First-principles data

[HSE06 hybrid DFT] La2S3 in R-3c: lattice constant a = 7.332 Å, lattice constant c = 19.03 Å, density = 4.205 g/cm³, mean distance to the nearest neighbour = 2.859 Å, mean distance from La to its 6 nearest neighbours = 2.896 Å [experimental value: La2S3 (phase not stated): density 4.92 g/cm³ (293 K)]
[r2SCAN meta-GGA] Al5AuRu4 in P4/mmm: lattice constant a = 3.039 Å, lattice constant c = 14.88 Å, density = 8.898 g/cm³, mean distance to the nearest neighbour = 2.568 Å, shortest distance between two atoms = 2.493 Å
[r2SCAN meta-GGA] MgTiZn2 in P4/mmm, Hg substituting for Zn, 1 in 16: lattice constant a = 4.390 Å, lattice constant c = 3.353 Å, mean distance from the doped site to its 14 nearest neighbours = 2.986 Å, change in volume per atom = 1.385 %
[r2SCAN meta-GGA] VSrO2H in P4/mmm, Mn_V center, 1 of 8 replaced: lattice constant a = 3.938 Å, lattice constant c = 3.667 Å, mean distance from the doped site to its 6 nearest neighbours = 1.937 Å, change in volume per atom = 0.019 %
[r2SCAN meta-GGA] Ni5InTe in P4/mmm, I substituting for Te, 1 in 4: lattice constant a = 3.720 Å, lattice constant c = 7.101 Å, mean distance from the doped site to its 8 nearest neighbours = 2.557 Å, change in volume per atom = 0.528 %
[r2SCAN meta-GGA] NiBa2O4 in I4/mmm: lattice constant a = 3.945 Å, lattice constant c = 13.04 Å
[r²SCAN+D3(BJ)] Ga3Se2S in P3m1, Bi_S center (site 2 of 2), 1 of 6 replaced: lattice constant a = 3.748 Å, lattice constant c = 23.64 Å, mean distance from the doped site to its 3 nearest neighbours = 2.645 Å, change in volume per atom = 1.984 %
[r2SCAN meta-GGA] Rh6WMg in P4/mmm: lattice constant a = 5.444 Å, lattice constant c = 3.809 Å
[DFT (PBEsol)] Ni4Co3Fe3 in P3m1, Ru_Fe center (site 3 of 3), x_Ru = 16.7%: lattice constant a = 2.483 Å, lattice constant c = 20.20 Å, mean distance from the doped site to its 12 nearest neighbours = 2.517 Å, change in volume per atom = 1.829 %
[r2SCAN meta-GGA] GaIn5P5As in Cm: lattice constant a = 15.38 Å, lattice constant b = 4.131 Å, lattice constant c = 9.887 Å
[r2SCAN meta-GGA] SnGe11 in P-4m2: lattice constant a = 4.070 Å, lattice constant c = 17.23 Å
[r2SCAN meta-GGA] luzonite Cu3AsS4, Ge_As center, 1 of 4 replaced: lattice constant a = 5.254 Å, lattice constant c = 10.48 Å, mean distance from the doped site to its 4 nearest neighbours = 2.249 Å, change in volume per atom = -0.232 %
[DFT (PBEsol)] AlCu4Ag2 in R3m, Ni_Cu center (site 3 of 4), x_Ni = 25%: lattice constant a = 2.708 Å, lattice constant c = 44.22 Å, mean distance from the doped site to its 12 nearest neighbours = 2.637 Å, change in volume per atom = -1.475 %
[r2SCAN meta-GGA] Ge2Si5 in C2/m: lattice constant a = 16.95 Å, lattice constant b = 3.897 Å, lattice constant c = 9.520 Å
[HSE06 hybrid DFT] SrScAgSSe2 in Cmcm: lattice constant a = 4.049 Å, lattice constant b = 13.45 Å, lattice constant c = 10.15 Å, density = 5.170 g/cm³, mean distance to the nearest neighbour = 2.644 Å, shortest distance between two atoms = 2.496 Å
[r2SCAN meta-GGA] Ga2Ag7Mg3 in I4/mmm: lattice constant a = 4.308 Å, lattice constant c = 22.27 Å
[r2SCAN meta-GGA] ZnMg2Ba3 in P4/mmm: lattice constant a = 4.204 Å, lattice constant c = 13.23 Å
[r2SCAN meta-GGA] ordered GaP0.75As0.25 in Cmc2_1, Si_As center, 1 of 4 replaced: lattice constant a = 7.710 Å, lattice constant b = 13.46 Å, lattice constant c = 6.411 Å, mean distance from the doped site to its 4 nearest neighbours = 2.382 Å, change in volume per atom = -0.232 %
[r2SCAN meta-GGA] In2Zn3Ge3N8 in Pm, O_N center (site 2 of 8), 1 of 16 replaced: lattice constant a = 5.763 Å, lattice constant b = 3.265 Å, lattice constant c = 10.74 Å, mean distance from the doped site to its 4 nearest neighbours = 2.114 Å, change in volume per atom = 1.536 %
[r2SCAN meta-GGA] La2CN3Cl in Cmmm: lattice constant a = 9.630 Å, lattice constant b = 13.45 Å, lattice constant c = 3.946 Å [experimental value: a = 9.634, b = 13.391, c = 3.957 Å (293 K, diffraction, on the paper's own axes)]
[r2SCAN meta-GGA] Ga4Y16InMg11 in I4/mmm: lattice constant a = 7.471 Å, lattice constant c = 29.99 Å
[r2SCAN meta-GGA] VNbTi2Si4 in Pmmm: lattice constant a = 3.516 Å, lattice constant b = 4.381 Å, lattice constant c = 7.467 Å
[r2SCAN meta-GGA] Ag2Au5 in C2/c: lattice constant a = 12.92 Å, lattice constant b = 5.030 Å, lattice constant c = 7.543 Å, density = 16.28 g/cm³, mean distance to the nearest neighbour = 2.884 Å, β of the conventional cell = 92.11 °
[HSE06 hybrid DFT] ScInGa2O6 in Cm: lattice constant a = 12.74 Å, lattice constant b = 3.195 Å, lattice constant c = 6.062 Å
[r2SCAN meta-GGA] IrHfCa in P4/nmm: lattice constant a = 4.504 Å, lattice constant c = 7.222 Å
[r2SCAN meta-GGA] Sc7AlN8 in P2/m: lattice constant a = 5.456 Å, lattice constant b = 3.145 Å, lattice constant c = 10.42 Å
[r2SCAN meta-GGA] In7Pt3 in Im-3m, Cu_In center (4-fold site), 1 of 28 replaced: lattice constant a = 9.474 Å, mean distance from the doped site to its 4 nearest neighbours = 2.771 Å, change in volume per atom = -0.940 %
[r2SCAN meta-GGA] CuBaAs in P2_13, K_Ba center, 1 of 16 replaced: lattice constant a = 6.696 Å, mean distance from the doped site to its 20 nearest neighbours = 3.751 Å, change in volume per atom = -0.249 %
[r2SCAN meta-GGA] Zr3Ge in I-4, Nb_Zr center (13-fold site), x_Nb = 4.17%: lattice constant a = 11.10 Å, lattice constant c = 5.457 Å, mean distance from the doped site to its 13 nearest neighbours = 3.138 Å, change in volume per atom = -0.768 %
[r2SCAN meta-GGA] BiAg5Ba2S6 in C2/m, As_S center (next to 3 Ag, 2 Ba and 1 Bi), x_As = 5.56%: lattice constant a = 13.95 Å, lattice constant b = 4.225 Å, lattice constant c = 11.36 Å, mean distance from the doped site to its 6 nearest neighbours = 2.872 Å, change in volume per atom = 0.499 %
[DFT (PBEsol)] VTaSi2As2 in P4mm, Zr_V center, 1 of 4 replaced: lattice constant a = 3.450 Å, lattice constant c = 7.747 Å, mean distance from the doped site to its 9 nearest neighbours = 2.683 Å, change in volume per atom = 3.052 %
[r2SCAN meta-GGA] BaAgZn2Ga in C2 (remark: doubtful: the k-mesh, or the interpolation on it, may be too coarse): lattice constant a = 6.631 Å